How well do first-principles methods describe ruthenocene (C10H10Ru)?

Volume
- calculated, r2SCAN+D3(BJ): 9.12 Å³/atom
- calculated, rVV10: 9.155 Å³/atom
- calculated, HSE06+D3: 9.541 Å³/atom
- measured: 9.71 Å³/atom (292 K, diffraction)